Formula	Symmetry	Case	Functional	Remark	Result	lab value
Ge₃S₂I₂	#12	-	r2SCAN+rVV10	-	computed smallest direct gap 1.058 eV	-
Pd₂CoFe	#139	(100) surface, film thickness 7.5 Å	r2SCAN	-	average DOS within approximately ±0.2 eV of the Fermi level 0.742 states/eV per atom; spin polarization near EF -66.79 %; largest atomic spin magnetic moment 3.365 Bohr magnetons	-
Au6Cu5In	P2/m	(001) surface, 6.6 Å film	PBEsol	-	surface energy 1.4 J m-2	-
Ca₄O₃F₂	#12	(110) surface, film thickness 12.6 Å	vdW-DF3-opt1	-	computed band gap 2.3 eV	-
ZnRh₃Ca₂	#166	V_Zn× defect, cell size N_atoms = 24	PBEsol	-	average DOS within approximately ±0.4 eV of the Fermi level 0.944 states/eV per atom	-
RhSrF₆	#166	Fᵢ× defect, cell size N_atoms = 24	r2SCAN	-	total spin moment per cell 2 Bohr magnetons; largest atomic spin magnetic moment 0.619 Bohr magnetons	-
Mo₃V₄	#166	(0001) surface, film thickness 6.2 Å	PET-OMAD-S (machine-learned potential)	-	surface energy 3.1 J m-2	-
AlHf₂N	#166	(112̄0) surface, film thickness 6.3 Å	HSE06	-	computed band gap 0.0 eV	-
RhGeO₄	#65	-	SevenNet-l3i5 (machine-learned potential)	without LO-TO splitting	ω_max(Γ) 769 cm-1	-
Cu₁₀ZrSr	#47	Ag_Cu defect (site 2 of 5), substitution level 1/20	MS-PBEl	doubtful: it includes the strain energy of another functional's geometry	substitution energy E_sub -0.1 eV	-
Au7CuIn2Sb2	C2/m	-	HSE06	-	average DOS within approximately ±0.4 eV of the Fermi level 0.313 states/eV per atom	-
Ga₂PdPt₃Y₂	#156	Y_Pt× defect (next to 3 Ga, 1 Pd, 3 Pt and 4 Y), 32-atom cell, chemical potentials of the pure elements	HSE06	doubtful: it includes the strain energy of another functional's geometry	defect formation energy 2.5 eV	-
ZrSe₂ (zirconium diselenide)	#29	-	HSE06@PBE	-	computed smallest direct gap 1.833 eV	ZrSe2 (P-3m1): smallest direct gap 1.61 eV
Ba2PtZn3Ga4	P-4m2	Ni substituting for Pt, 1 in 4	PBEsol	-	substitution energy E_sub 1.2 eV	-
Rh₂CrSe₄	#2	Ir_Rh defect, substitution level 1/8	MS-B86bl	doubtful: it includes the strain energy of another functional's geometry	substitution energy E_sub 0.8 eV	-
Ag₆Eu₂SrSi₆	#69	-	PBEsol	-	total magnetic moment per atom 0.9 μB per atom	-